Computed values

Ta$_2$S$_5$ (Cmmm, #65) by r²SCAN → volume per atom 24.6 Å³ per atom
La$_4$AgGaO$_8$ (C2/m, #12) by GGA-PBEsol → enthalpy of formation -2.74 eV per atom
Li$_2$Fe$_2$PAs (P4mm, #99), spins alternating (001) planes by GGA-PBEsol (remark: doubtful: it includes the strain energy of another functional's geometry) → energy difference E − E(FM start) -1.06 meV per Fe atom
GaAl3N4 (C2/m), +2% biaxial strain in the (001) plane, other dimensions held by SevenNet-0+D3(BJ) (machine-learned potential) → strain energy 12.51 meV atom⁻¹, ⟨σ$_∥$⟩ (tension positive) 9.652 GPa
Mn$_2$SbAs (P-6m2, #187) by GGA-PBEsol → magnetic moment 1.35 μ_B/atom
OsBC (P63mc) by GGA-PBEsol → DOS near E$_F$ (about ±0.2 eV) 0.489 states/eV per atom
Cu3Au-type MnNi$_3$ by MEAM (force field) → compression modulus 175 GPa
Bi$_2$Te$_2$Se (R-3m, #166), -4.5% biaxial strain in the (0001) plane, other dimensions held by HSE → calculated minimum vertical band gap 0.534 eV [measured: unstrained Bi2Te2Se (kawazulite, rhombohedral tetradymite-type, R-3m): band gap 0.3 eV (single crystal, 295 K, infrared reflectance with Kramers-Kronig analysis)]
Al2PAs (P-4m2), on the lattice of Ga2PAs by GGA-PBEsol → electron effective mass 0.29 m₀
SrFeO$_2$ (P4/mmm, #123) by GGA-PBEsol → softest optical mode frequency at q = 0 (negative if unstable) -246.1 cm^-1
Sn$_3$Si$_2$C$_3$ (P3m1, #156) by GGA-PBEsol → DOS near E$_F$ (about ±0.2 eV) 0.261 states/eV per atom
ScInN$_2$ (Cm, #8) by PET-OMAD-S (machine-learned potential) → enthalpy of formation -0.90 eV per atom
Ta$_2$VMn (P2/m, #10), -2% biaxial strain in the (001) plane by SCAN → DOS near E$_F$ (about ±0.2 eV) 0.939 states/eV per atom, average Fermi velocity 3.830 10⁵ m/s
wurtzite InSb (P6$_3$mc, #186) by PET-MAD-S 1.6 (machine-learned potential) → volume per atom 35.0 Å³ per atom [measured: InSb (F-43m): volume 33.85 Å³/atom (diffraction)]
GeSi$_5$ (P3m1, #156) by GFN1-xTB (tight binding) → compression modulus 83 GPa
sillimanite (Al$_2$SiO$_5$) (Pnma, #62), +1.6% biaxial strain in the (100) plane by rigid-ion Morse (force field) → strain energy 5.012 meV atom⁻¹, ⟨σ$_∥$⟩ (tension positive) 4.926 GPa
Mg$_2$PdAg (P4/mmm, #123), +3.6% biaxial strain in the (110) plane, other dimensions held by GGA-PBE → DOS near E$_F$ (about ±0.2 eV) 0.363 states/eV per atom, average Fermi velocity 9.478 10⁵ m/s, strain energy 21.27 meV atom⁻¹, ⟨σ$_∥$⟩ (tension positive) 4.997 GPa
Ga$_5$P$_4$Sb (I-4m2, #119) by BLYP (remark: doubtful: the gap is so narrow that the bands may be crossed or inverted) → calculated minimum vertical band gap 0.053 eV
BN (F-43m), -1.2% uniaxial strain along [110] by non-SCC DFTB (tight binding) → calculated energy band gap 8.72 eV [measured: unstrained BN (cubic, F-43m): band gap 6.1 eV (single crystal, indirect, absorption onset, reflectance and transmittance)]
BiRuFe$_2$O$_6$ (R3, #146), at 5 GPa by GGA-PBEsol (remark: not the ground state) → calculated energy band gap 0.00 eV
GeBiInSe$_4$, freestanding sheet by HSE06@PBE → calculated energy band gap 1.10 eV
CsK (Pm-3m, #221), -1% biaxial strain in the (001) plane by GGA-PBEsol → volume per atom 88.7 Å³ per atom
antiperovskite Co$_3$SnC by GGA-PBEsol → magnetic moment 0.32 μ_B/atom
BaMgFeH$_6$ (F-43m, #216) by GGA-PBEsol → enthalpy of formation -0.32 eV per atom